Computed values

tetragonal Cu2MgGeTe4 (I-42m) was studied in HSE06 hybrid DFT, where its computed smallest direct gap equals 0.95 eV, its computed band-gap energy (incl. SOC) equals 0.67 eV and its computed direct gap Eg,dir with spin-orbit coupling included equals 0.72 eV.
Within r2SCAN+rVV10, cubic KBi2 (Fd-3m) is found to have a G-modulus of 9.2 GPa, a tensile modulus of 25.4 GPa, a lateral contraction ratio ν of 0.38, a crystal density of 7.17 g/cm3, a bulk modulus B of 34.5 GPa and a universal anisotropy index A^U of 0.03.
orthorhombic Nb6VW5 (Immm) was studied in r2SCAN meta-GGA, where its first-neighbor distance r(Nb–W) equals 2.77 angstrom and its first-neighbor distance r(Nb–V) equals 2.79 angstrom.
Within r2SCAN+rVV10, orthorhombic Rb2AgCuCl4 (Fddd) is found to have a first-neighbor distance r(Cu–Cl) of 2.39 angstrom, a first-neighbor distance r(Ag–Cl) of 2.54 angstrom and a first-neighbor distance r(Rb–Cl) of 3.21 angstrom.
orthorhombic Sb2TeS5 (Cmcm) was studied in r2SCAN+rVV10, where its mean Sb Bader volume equals 23.4 Å³, its mean Te Bader volume equals 22.2 Å³ and its mean S Bader volume equals 29.9 Å³.
triclinic BaAu2SnSeS3 (P1) was studied in r2SCAN+rVV10, where its C45 equals -3.2 GPa, its C46 equals -0.8 GPa and its C56 equals -0.1 GPa.
orthorhombic K2Zn3S4 (Ibam) was studied in HSE06 hybrid DFT, where its computed Eg equals 3.77 eV. Measurements on K2Zn3S4 (P2/c) find a band gap of 3.7 eV (powder, diffuse reflectance).
monoclinic thallium antimonide (C2/m) was studied in r2SCAN+rVV10, where its absorption cross section per unit volume of a small sphere in water from 400 to 700 nm equals 9.0 μm²/μm³ and its absorption cross section per unit volume of a small sphere in water from 700 to 1350 nm equals 3.8 μm²/μm³.
cubic MoZn6 (Fm-3m) was studied in r2SCAN meta-GGA, where its ħω_p (intraband, unscreened) equals 3.05 eV, its lowest bulk plasmon energy equals 14.02 eV, its solar-weighted absorptance of an optically thick sample equals 57 %, its fraction of daylight transmitted by a 10-nm-thick film equals 29 % and its ⟨ε2^inter⟩ (800–2500 nm) equals 12.
monoclinic Sr2Y3Te6 (C2/m) was studied in r2SCAN+rVV10, where its fraction of daylight transmitted by a 10-nm-thick film equals 79 %, its hyperbolic spectral bandwidth Δ(ħω) equals 0.04 eV and its ⟨ε2^inter⟩ (800–2500 nm) equals 0.04.
Within r2SCAN+rVV10 shifted to the HSE06 gap, tetragonal K2PbSnTe4 (I-42m) is found to have a no(589 nm) of 3.49 and a real part of the refractive index for E ∥ c at 589 nm of 4.02.
Within HSE06 hybrid DFT, triclinic Rb3SbH2 (P-1) is found to have a computed smallest direct gap of 2.18 eV, a computed band-gap energy (incl. SOC) of 2.03 eV and a computed direct gap Eg,dir with spin-orbit coupling included of 2.17 eV.
Within r2SCAN meta-GGA, tetragonal BaLa2Mn6Si6 (I4/mmm) is found to have a total magnetic moment per atom of 0.00 μB/atom.
Within r2SCAN meta-GGA, tetragonal Y4Ru3Au (P4/mmm) is found to have an electron occupation of the 4d subshell per yttrium atom of 2.1, an Y 4d-band center vs. EF (occupied states) of -1.91 eV, an electron occupation of the 4d subshell per ruthenium atom of 7.5, a Ru 4d-band center vs. EF (occupied states) of -1.48 eV, an electron occupation of the 5d subshell per gold atom of 9.5 and an Au 5d-band center vs. EF (occupied states) of -5.12 eV.
Within r2SCAN meta-GGA, clinobarylite (BaBe2Si2O7) is found to have an energy separation between the two highest valence bands of 0.00 eV.
orthorhombic YPbSn (Cmcm) was studied in r2SCAN meta-GGA, where its resistivity–mean free path product along the worst axis equals 18.3 ×10⁻¹⁶ Ω m².